PET-OMat-S (machine-learned potential) predicts that Sn<sub>3</sub>Si<sub>5</sub> (Pm, no. 6) has a formation energy per atom of 0.2 eV atom⁻¹. LDA gives KFeSe2 (C2/c) a largest local magnetic moment (spin contribution) of 2.504 μ_B and a hole conductivity effective mass (directional harmonic mean) of 0.932 m_0. In experiments on it, the ordered moment is 3 μB (for Fe, moment perpendicular to chain). PET-OMAD-S (machine-learned potential) gives HfZrSi<sub>2</sub>O<sub>8</sub> (I-4m2, no. 119) (under biaxial strain of -3% in the (001) plane) a strain energy E<sub>s</sub> of 25.06 meV/atom and an average in-plane stress (tensile positive) of -12.98 GPa. r²SCAN predicts that LiCaSb (P4/nmm, no. 129) has a minimum optical phonon frequency ω<sub>min</sub> at the Γ point (imaginary modes negative) of 81.59 1/cm. PBEsol gives RhCuAl<sub>2</sub> (Fm-3m, no. 225) a DOS within ~0.2 eV of E<sub>F</sub> of 0.349 states/eV per atom and an average Fermi velocity of 8.562 10⁵ m/s. PBEsol predicts that K<sub>5</sub>Cl<sub>4</sub>I (R-3m, no. 166) (at p = 1 GPa) has an average volume per atom of 31 Å³ per atom. WC gives defect chalcopyrite mercury gallium sulfide (I-4, no. 82) an average volume per atom of 22 Å³ per atom. Measurements on it find a volume of 22.21 Å³/atom (diffraction). PBE gives SnSiO<sub>4</sub> (Cmmm, no. 65) (under biaxial strain of +1% in the (010) plane) an average volume per atom of 10 Å³ per atom. LDA gives SnBiSbS<sub>4</sub> (R3m, no. 160) an average volume per atom of 23 Å³ per atom. LDA gives ScBN2 (P-6m2) (on the lattice of AlBN2) a DOS within ~0.2 eV of E<sub>F</sub> of 0.310 states/eV per atom and an average Fermi velocity of 3.219 10⁵ m/s. PBE0@PBE gives Cd<sub>2</sub>SeTe (P3m1, no. 156) a computed smallest direct gap of 1.546 eV. LDA gives InAl<sub>3</sub>O<sub>6</sub> (R3, no. 146) a hole conductivity effective mass (directional harmonic mean) of 2.147 m_0. PBE predicts that InAlN<sub>2</sub> (Cm, no. 8) has a formation energy per atom of -0.5 eV atom⁻¹. WC gives Y<sub>2</sub>AgGa (P4/mmm, no. 123) (at p = 3 GPa) a computed band gap of 0.0 eV. r²SCAN predicts that AlIn<sub>3</sub>N<sub>4</sub> (Cm, no. 8) (-2.25% biaxial strain parallel to (010), zero out-of-plane strain) has a hole conductivity effective mass (directional harmonic mean) of 0.371 m_0, a strain energy E<sub>s</sub> of 17.57 meV/atom and an average in-plane stress (tensile positive) of -8.881 GPa. revPBE predicts that Zn<sub>2</sub>SeTe (P3m1, no. 156) has a computed band gap of 0.6 eV. In experiments on ZnSe0.5Te0.5 (alloy, F-43m), the band gap is 2.12 eV. PET-MAD-S 1.6 (machine-learned potential) predicts that HfZrN<sub>2</sub> (P-6m2, no. 187) has a K<sub>0</sub> of 224 GPa. rVV10 gives RhNi (R-3m, no. 166) a DOS within ~0.2 eV of E<sub>F</sub> of 1.685 states/eV per atom, an average Fermi velocity of 3.145 10⁵ m/s, a spin polarisation of the electronic states near the Fermi level of -26.36 % and a largest local magnetic moment (spin contribution) of 0.776 μ_B. PET-OMat-S (machine-learned potential) gives Cd3InPAs2 (P-6m2) a formation energy per atom of 0.0 eV atom⁻¹. LDA (VWN) predicts that Mg<sub>2</sub>AsI (R3m, no. 160) has a computed smallest direct gap of 0.638 eV. PET-OMat-S (machine-learned potential) gives Al<sub>3</sub>AsSb<sub>2</sub> (P-4m2, no. 115) (+2.25% uniaxial strain parallel to [001]) an average volume per atom of 28 Å³ per atom. PBEsol predicts that Ti2BiAlO6 (P4/mmm) has a computed band gap of 0.0 eV. rev-vdW-DF2 predicts that Ge3Cl8 (P21/c) (-1.6% uniaxial strain along [010]) has a hole conductivity effective mass (directional harmonic mean) of 1.352 m_0, a strain energy E<sub>s</sub> of 0.791 meV/atom and an applied uniaxial stress (σ > 0 for tension) of -0.647 GPa. PBE predicts that C15 ZrMo<sub>2</sub> (Fd-3m, no. 227) has a DOS within ~0.2 eV of E<sub>F</sub> of 0.569 states/eV per atom.